Computed values

According to GGA-PBEsol, CaCd2P2 [No. 164] (pressure: 6 GPa) has a unit cell dimension a of 4.161 Å, a lattice parameter c of 6.689 Å, a density of 5.412 g/cm^3 and a mean NN distance of 2.614 Å. As measured, CaCd2P2 (CaAl2Si2 type, P-3m1) at ambient pressure has a = 4.277, c = 7.031 Å (X-ray diffraction) and a density of 4.87 g/cm³ (X-ray density, X-ray diffraction). At the rev-vdW-DF2 level, GeS [R3m] (-1% biaxial strain in the (0001) plane) shows a strain energy Es of 1.411 meV/atom and a mean in-plane stress σ∥ (positive = tensile) of -1.041 GPa. At the WC level, Fe13Co3 [No. 123] shows a net magnetization of 2.28 μB per atom. At the GGA-PBEsol level, ZrTi7Si8 [No. 47] shows a formation energy of -0.61 eV/atom. According to GGA-PBEsol, Al [R-3m] has an average volume per atom of 23.2 A^3/atom. In the lab, Al (Fm-3m) shows a volume of 16.60 Å³/atom (diffraction). According to r2SCAN meta-GGA, tin monocarbide [No. 186] (remark: doubtful) has a static dielectric constant of 13.2. At the LAK level, Li4InVO6 [No. 8] (ε_biax = -1% in the (001) plane) shows a calculated energy band gap of 2.82 eV. According to GGA-PBEsol, MgHf2O5 [No. 63] (pressure: 7.5 GPa) has a calculated energy band gap of 4.96 eV. At the GGA-PBEsol level, Li2CdZnF6 [No. 146] (uniaxial ε_[11-20] = +2.4%, ε⊥ = 0) shows a mean NN distance of 1.986 Å, a distance from zinc to the closest atom in its first coordination shell of 2.013 Å and a distance from Zn to its farthest first-shell neighbor of 2.099 Å. According to DFT-LDA, Ge2InGaSe5 [No. 156] (remark: doubtful) has a DOS within ~0.2 eV of EF of 0.139 states/eV per atom. According to r2SCAN meta-GGA, BAlN2 [P-4m2] (-0.5% biaxial strain in the (001) plane) has an electron effective mass of 0.42 m₀. At the optB88-vdW level, hafnium(IV) selenide [No. 194] shows a B0 of 37 GPa.